Simulation summary

LaVMo2 (space group P2/m) by PET-OMat-S (machine-learned potential) → bulk elastic modulus 87 GPa
Fe3Co2Ni (space group P4/mmm) by PBE → density of states within about 0.2 eV of the Fermi energy 0.899 states/eV per atom, spin polarization P close to the Fermi level -71.26 %, largest on-site spin moment 2.763 Bohr magnetons
Ba3In2O6 (space group I4/mmm), uniaxial [001] strain of +2.4% by HSE06 → calculated energy gap 2.3 eV; vs measured: unstrained Ba3In2O6 (tetragonal, I4/mmm): band gap 2.8 eV (powder)
sinoite (Si2N2O) by MACE-MPA-0 (machine-learned potential) → cell volume per atom 12 Å3/atom; vs measured: volume 11.81 Å³/atom (diffraction)
InGa2Sb2As (space group Imm2) by PBEsol → calculated energy gap 0.0 eV
CuInPCl (space group P2/m), at 3 GPa by PET-MAD-S 1.6 (machine-learned potential) → cell volume per atom 19 Å3/atom
Au4In3Sn (space group Pmm2), -1.2% uniaxial strain along [001] by CHGNet 0.3.0 (machine-learned potential) (remark: doubtful: it relaxed to a cell whose proportions differ from the given one's by over 8%) → cell volume per atom 22 Å3/atom
α-Sn (space group Fd-3m) by PBEsol (remark: doubtful) → ρ 5.626 g/cc; vs measured: density 5.75 g/cm³ (grey tin, 293 K)
Mg2CuGe (space group F-43m) by PBE → softest optical mode frequency at q = 0 (negative if unstable) 47.88 1/cm
YInAlN3 (space group Imm2) by LDA → calculated minimum direct energy gap 1.292 eV
NiAg (space group R-3m), under an applied pressure of 1.5 GPa by AM05 → mean magnitude of the group velocity on the Fermi surface 3.228 10⁵ m/s, largest on-site spin moment 0.284 Bohr magnetons
LiCuZrS3 (space group Cmcm), (001) in-plane biaxial strain of +1.5% by PET-MAD-S 1.6+D3(BJ) (machine-learned potential) → ΔE vs. the undeformed cell 3.341 meV atom⁻¹, mean in-plane stress (negative in compression) 1.958 GPa
Y3Sc2InN6 (space group Cm), (010) in-plane biaxial strain of -1.5% by LDA → CBM effective mass 0.33 mₑ
cubic perovskite CsPbF3, under an applied pressure of 2 GPa by PBE → bulk elastic modulus 48 GPa
Li6PAs (space group P-6m2) by PET-MAD-S 1.6 (machine-learned potential) → cell volume per atom 15 Å3/atom
Zn2PI (space group P3m1) by PET-OMAD-S (machine-learned potential) → cell volume per atom 25 Å3/atom
Sr2PtTeO6 (space group I4/m) by PBE (remark: doubtful: the gap is so narrow that the bands may be inverted) → CBM effective mass 0.26 mₑ
BaMgS2 (space group R-3m) by r²SCAN+D3(BJ) (remark: doubtful: it includes the strain energy of another functional's geometry) → E_form -2.0 eV/atom
Nb2W2Mo (space group Cm), -3% biaxial strain in the (001) plane by TPSS → density of states within about 0.2 eV of the Fermi energy 0.497 states/eV per atom
Na2TaNbO6 (space group Fm-3m), uniaxial [110] strain of +1% by BLYP → calculated minimum direct energy gap 1.852 eV
NiB (space group Pm-3m) by PBEsol → cell volume per atom 8 Å3/atom; vs measured: NiB (Cmcm): volume 8.02 Å³/atom (diffraction)
ScInN2 (space group Cm), uniaxial [010] strain of -0.75% by PBE → longest In bond length in the first coordination shell 2.365 Å, average Poisson strain 0.175 %
B1 ZrN by RPBE+SOC → bulk elastic modulus 238 GPa; vs measured: bulk modulus 216 GPa (single crystal, from measured single-crystal elastic constants)
SnGeO4 (space group Pmn21), biaxially strained by -3% in the (010) plane, cell otherwise fixed by WC → calculated minimum direct energy gap 1.576 eV
SnSi4C2Ge3 (space group Cm), (001) in-plane biaxial strain of +1% by GFN1-xTB (tight binding) → cell volume per atom 18 Å3/atom
CaNi4B (space group P6/mmm) by PBE → magnetization M 0.0 Bohr magnetons per atom
CrMnSe2 (space group P4/mmm) by PBE → magnetization M 2.1 Bohr magnetons per atom
FeCo3PtNi3 (space group P-4m2) by PBEsol → cell volume per atom 11 Å3/atom
W2Re2S4TeSe3 (space group Pm) by PBE+D3(BJ) → cell volume per atom 19 Å3/atom
ZrMoN2 (space group P-3m1), (0001) in-plane biaxial strain of +1% by SevenNet-0 (machine-learned potential) → cell volume per atom 11 Å3/atom
Ba2TiSnSe6 (space group P4/mmm) by SevenNet-l3i5 (machine-learned potential) (remark: without LO-TO splitting) → highest phonon wavenumber at q = 0 (without LO–TO splitting) 233 1/cm
KLiAu2S2 (space group Amm2), (001) in-plane biaxial strain of +0.8% by r²SCAN+D3(BJ)-ATM → cell volume per atom 24 Å3/atom